Computed values

At the AM05 level, In replacing Zn in ZnAuLaAs₂ in P3m1 (sublattice concentration 1/9) (remark: doubtful) shows a density of states within about 0.4 eV of the Fermi energy of 0.219 states/eV per atom. According to PBEsol, a neutral vacant In site in InY₄Se₃ in I4/mmm (32-atom supercell) has a density of states within about 0.4 eV of the Fermi energy of 0.400 states/eV per atom. According to LDA, a neutral vacant In site in In₃Zr₅ in P6₃/mcm (32-atom supercell) has a density of states within about 0.4 eV of the Fermi energy of 1.092 states/eV per atom. According to HSE06, a neutral vacant Zr site (site 1 of 2) in Zr₄N₅ in C2/m (27-atom supercell) has a density of states within about 0.4 eV of the Fermi energy of 0.268 states/eV per atom. At the r2SCAN+SOC level, a neutral vacant Au site in AlAuNiZr in P-6m2 (32-atom supercell) shows a density of states within about 0.4 eV of the Fermi energy of 0.486 states/eV per atom. According to r2SCAN, N replacing O (site 1 of 4) in TiW₂HfO₈ in Imm2 (12.5% N-doped) has a density of states within about 0.4 eV of the Fermi energy of 0.536 states/eV per atom. At the r2SCAN level, Hf₆NO in P-31c shows a density of states within about 0.4 eV of the Fermi energy of 0.480 states/eV per atom. According to HSE12s, ZnHf₅ in Cmmm has a density of states within about 0.4 eV of the Fermi energy of 0.805 states/eV per atom. According to r2SCAN, Fe3Ge in Fm-3m has a density of states within about 0.4 eV of the Fermi energy of 0.785 states/eV per atom, a spin polarisation of the electronic states near the Fermi level of -51.36 % and a maximum local spin moment of 2.659 μB. Experiment gives Fe3Ge (Pm-3m) an ordered moment of 2.2 μB (for Fe, magnetization and Mossbauer spectroscopy). At the HSE06 level, O replacing N (site 2 of 2) in ZrSc₅N₆ in C2/m (sublattice concentration 1/18) shows a density of states within about 0.4 eV of the Fermi energy of 0.139 states/eV per atom. At the PBEsol level, Ca substituting for Mg in Mg2In9Sn in P4/mmm (1 in 4) shows a density of states within about 0.4 eV of the Fermi energy of 0.449 states/eV per atom. At the r2SCAN level, a neutral vacant Mo site in MoW₆Ta in Cmmm (32-atom supercell) shows a density of states within about 0.4 eV of the Fermi energy of 0.463 states/eV per atom. At the LDA level, V substituting for Ru in B2 RuAl in Pm-3m (1 in 16) shows a density of states within about 0.4 eV of the Fermi energy of 0.669 states/eV per atom. According to PBEsol, Nb2Ni in C2/m has a density of states within about 0.4 eV of the Fermi energy of 0.852 states/eV per atom. According to PBEsol, Cu replacing Si in Al₃PdLa₃Si₂ in P31m (sublattice concentration 1/12) has a density of states within about 0.4 eV of the Fermi energy of 0.507 states/eV per atom. At the HSE06 level, Pd replacing Rh (next to 6 Sc and 2 Zr) in Rh₆ZrSc₅ in C2/m (sublattice concentration 1/18) shows a density of states within about 0.4 eV of the Fermi energy of 0.400 states/eV per atom. At the WC level, Zn replacing Mn in Heusler Fe₂MnSi (12.5% Zn-doped) shows a density of states within about 0.4 eV of the Fermi energy of 0.731 states/eV per atom, a spin polarisation of the electronic states near the Fermi level of 74.69 %, a total spin magnetic moment of the cell of 19 μB and a maximum local spin moment of 2.438 μB. According to HSE06, Te replacing S (site 2 of 4) in a sheet of Mo₃TaS₄Se₄ (sublattice concentration 1/12) has a density of states within about 0.4 eV of the Fermi energy of 0.196 states/eV per atom. According to r2SCAN, a neutral vacant Ag site (site 6 of 8) in In₃CuAg₈ in P3m1 (48-atom supercell) (remark: doubtful: the cells may differ in a second way, such as a distortion that only some of them made, so their differences needn't come from the stated change) has a density of states within about 0.4 eV of the Fermi energy of 0.289 states/eV per atom. According to rVV10, Gd replacing Hf in 1T-HfTe₂ in P-3m1 (sublattice concentration 1/9) has a density of states within about 0.4 eV of the Fermi energy of 0.234 states/eV per atom, a spin polarisation of the electronic states near the Fermi level of 0.51 %, a total spin magnetic moment of the cell of 6.928 μB and a maximum local spin moment of 6.929 μB. At the r2SCAN+SOC level, In replacing Mg in CuMgP in P6₃/mmc (sublattice concentration 1/24) shows a density of states within about 0.4 eV of the Fermi energy of 0.102 states/eV per atom. According to PBEsol, Hf3GeN2 in P63/mmc has a density of states within about 0.4 eV of the Fermi energy of 0.308 states/eV per atom, a Hill-averaged shear modulus GH of 111.0 GPa, a Hill Young's modulus EH of 282.9 GPa, a stiffness matrix element C11 of 341.4 GPa, a stiffness matrix element C12 of 127.0 GPa and a stiffness matrix element C13 of 155.2 GPa. According to PBEsol, N replacing C in Nb₃SiC in Cmcm (sublattice concentration 1/6) has a density of states within about 0.4 eV of the Fermi energy of 0.446 states/eV per atom. According to PBEsol, Mo₁₅Si₂Sb₁₀ in C2/m (widely separated impurity pair) has a density of states within about 0.4 eV of the Fermi energy of 0.572 states/eV per atom and an energy change ΔE on forming the pair from isolated defects of -0.094 eV. At the HISS level, PtRhWV in Pmmm shows a density of states within about 0.4 eV of the Fermi energy of 0.358 states/eV per atom. According to HSE06, InNi₃ in Pm-3m has a density of states within about 0.4 eV of the Fermi energy of 0.330 states/eV per atom, a spin polarisation of the electronic states near the Fermi level of -17.77 % and a maximum local spin moment of 0.570 μB. According to SOGGA, a neutral vacant Hf site in NiMoTiHf in F-43m (32-atom supercell) has a density of states within about 0.4 eV of the Fermi energy of 0.844 states/eV per atom. At the v2-sregTM level, Ga₃Mg₆Ba₂ in P31m shows a density of states within about 0.4 eV of the Fermi energy of 0.675 states/eV per atom. According to N12-SX, Mg8Au3Sn2 in Cmmm has a density of states within about 0.4 eV of the Fermi energy of 0.244 states/eV per atom. At the BEEF-vdW level, O replacing C (next to 6 Nb) in Nb₅TiC₂N₄ in P1 (sublattice concentration 1/8) shows a density of states within about 0.4 eV of the Fermi energy of 0.399 states/eV per atom. According to r2SCAN+D3(BJ)-ATM, a neutral vacant Y site (site 1 of 3) in HfY₅N₆ in C2/m (36-atom supercell) has a density of states within about 0.4 eV of the Fermi energy of 0.015 states/eV per atom. According to PBEsol, Zr2WTi2C5 in R3m has a density of states within about 0.4 eV of the Fermi energy of 0.265 states/eV per atom.